r²SCAN+rVV10 gives As2SeS2 (space group P2_1/c) a volume per atom of 24.5 A^3/atom.

r²SCAN+rVV10 predicts that NaMnHS (space group Cc) has a volume per atom of 16.7 A^3/atom.

r²SCAN+rVV10 predicts that FeOsF6 (space group P-1) has a volume per atom of 12.2 A^3/atom.

PBE predicts that YTaOs4 (space group F-43m) has a volume per atom of 17.1 A^3/atom.

r²SCAN+U predicts that BaV(PO4)2 (space group C2/m) has a volume per atom of 13.6 A^3/atom.

r²SCAN gives BaAuH3 (space group P4/mbm) a volume per atom of 14.2 A^3/atom.

r²SCAN predicts that LuNpF8 (space group P422) has a volume per atom of 12.5 A^3/atom.

HSEsol gives Ra2SbBr (space group I4_1/amd) a volume per atom of 44.8 A^3/atom.

r²SCAN gives Th3Ni2PtAl3 (space group P-62m) a volume per atom of 20.0 A^3/atom.

As measured, BiTaO4 (Pnna) has a volume of 13.72 Å³/atom (diffraction). r²SCAN predicts that bismuth tantalate (space group C2/c) has a volume per atom of 13.2 A^3/atom.

r²SCAN predicts that CrOsP (space group Pnma) has a volume per atom of 13.6 A^3/atom.

r²SCANh gives Rb2PdAu2(CN)4 (space group P-1) a volume per atom of 21.3 A^3/atom.

r²SCAN predicts that Ca3Ir3Ge5 (space group R3m) has a volume per atom of 20.9 A^3/atom.

r²SCAN+U gives clinopyroxene MgFeSi2O6 (space group C2/c) a volume per atom of 10.5 A^3/atom.

optB86b-vdW gives cesium hexabromoselenate (space group P-3m1) a volume per atom of 34.2 A^3/atom.

r²SCAN gives ZrNbAl4 (space group F-43m) a volume per atom of 16.6 A^3/atom.